Simulation summary

Hf6W6Bi3Sb (space group R3) by DFT-PBE → volume 19.6 Å³ per atom
zincblende GaAs (space group F-43m) by DFT-PBEsol → volume 22.7 Å³ per atom [expt.: volume 22.59 Å³/atom (diffraction)]